{"compound": "RbInTe2", "space_group": "I4/mcm", "method": "r2SCAN", "lattice parameter a [Å]": 8.963, "c lattice constant [Å]": 7.461, "density [g/cc]": 5.048, "average nearest-neighbor distance ⟨dNN⟩ [Å]": 3.060, "min. internuclear distance [Å]": 2.837}
{"compound": "Zr₃C₂N", "space_group": "P3̄1m", "system": "(101̄0) slab, 4.9 Å thick layer", "method": "r2SCAN", "work function [eV]": 3.21}
{"compound": "YIn2N3", "space_group": "Immm", "method": "PBE", "cell volume per atom [Å^3/atom]": 13.6}
{"compound": "Ga₃Al₃Sb₃BiAs₂", "space_group": "Cm", "method": "r2SCAN+D3(BJ)", "remark": "doubtful: it includes the strain energy of another functional's geometry", "ΔE_mix vs. R3m GaAlSbBi and R3m GaAlSbAs [meV per atom]": -2.155}
{"compound": "GeSb₂S₂Te₂", "space_group": "R3m", "method": "rev-vdW-DF2", "lattice parameter a [Å]": 4.074, "c lattice constant [Å]": 39.43, "density [g/cc]": 5.585, "average nearest-neighbor distance ⟨dNN⟩ [Å]": 2.834, "average layer spacing d_avg [Å]": 13.14}
{"compound": "In3Ga2P3As2", "space_group": "Cm", "system": "neutral P-on-As antisite (site 1 of 2), 30-atom cell", "method": "PBE", "average nearest-neighbor outward relaxation at the defect site [Å]": -0.067, "maximum host-atom displacement [Å]": 0.070}
{"compound": "Hf4Zr3TiS16", "space_group": "P-3m1", "method": "rev-vdW-DF2", "remark": "doubtful: it includes the strain energy of another functional's geometry", "E_f [eV atom⁻¹]": -1.76}
{"compound": "Cu4OSe", "space_group": "P-43m", "system": "(110) surface, 9.9 Å film", "method": "PBE", "remark": "doubtful: it includes the strain energy of another functional's geometry", "surface energy per unit area [J/m^2]": 0.24}
{"compound": "Ba₂ZrRuO₆", "space_group": "Fm3̄m", "method": "revPBE", "E_f [eV atom⁻¹]": -2.49}
{"compound": "TaPbSeS", "space_group": "P31m", "method": "PBE", "cell volume per atom [Å^3/atom]": 23.6}
{"compound": "Lu₂CdS₄", "space_group": "I4₁/amd", "system": "substitutional bismuth on the cadmium site (BiCd), sublattice concentration 1/4", "method": "PBE", "substitution energy E_sub [eV]": 1.95}
{"compound": "tetragonal ZrOS", "space_group": "P4/nmm", "system": "neutral Li interstitial, 24-atom cell", "method": "r2SCAN", "maximum host-atom displacement [Å]": 0.096}
{"compound": "NiPt", "system": "slab cut parallel to the (100) plane, slab thickness ca. 9 Å, Miller indices {111} in the underlying cubic lattice, Pd substitution at the outermost Pt positions", "method": "BLYP", "work function [eV]": 4.62}
{"compound": "HfPtS₄", "space_group": "P2/m", "system": "nanosheet, layer count 3", "method": "LDA (VWN)", "remark": "doubtful: the cells may differ in a second way, such as a distortion that only some of them made, so their differences needn't come from the stated change", "me* [m_0]": 0.42}
{"compound": "TaMoSTe₃", "space_group": "P3m1", "method": "LDA", "remark": "doubtful", "average DOS within approximately ±0.4 eV of the Fermi level [states/eV per atom]": 0.495}
{"compound": "InAlO₃", "space_group": "R32", "method": "PBE+D3", "remark": "doubtful: it includes the strain energy of another functional's geometry", "E_f [eV atom⁻¹]": -2.23}
{"compound": "ordered AgIn₀.₅Ga₀.₅Se₂", "space_group": "I4̄", "system": "neutral indium antisite on the silver site (InAg) (site 2 of 2), 32-atom simulation cell", "method": "PBE+D3", "calculated occupied-unoccupied gap [eV]": 0.000}
{"compound": "TiSiGe", "space_group": "Fdd2", "system": "(100) slab, 3.7 Å thick layer", "method": "r2SCAN", "calculated E_gap [eV]": 0.00}
{"compound": "alpha-quartz SiO2", "space_group": "P3221", "method": "PBE", "cell volume per atom [Å^3/atom]": 13.4, "experimental value": "volume 12.57 Å³/atom (diffraction)"}
{"compound": "LiCuCl₂", "space_group": "P3m1", "method": "PET-OMat-S+D3(BJ) (machine-learned potential)", "bulk modulus [GPa]": 44}
{"compound": "CdMg2ZnSe4", "space_group": "P-42m", "method": "WC", "me* [m_0]": 0.13}
{"compound": "TaMoS₃Te", "space_group": "P3m1", "system": "substitutional bromine on the sulfur site (BrS) (site 3 of 3), sublattice concentration 1/12", "method": "r2SCAN+rVV10", "average DOS within approximately ±0.4 eV of the Fermi level [states/eV per atom]": 0.259}
{"compound": "ordered Sn₀.₂₅Si₀.₇₅C", "space_group": "P3m1", "system": "(112̄0) slab, 6.4 Å thick layer", "method": "PBEsol", "surface energy per unit area [J/m^2]": 2.21}
{"compound": "ordered Zr₀.₅Ti₀.₅O₂", "space_group": "C2/m", "system": "(100) slab, 6.1 Å thick layer", "method": "PBEsol", "surface energy per unit area [J/m^2]": 0.52}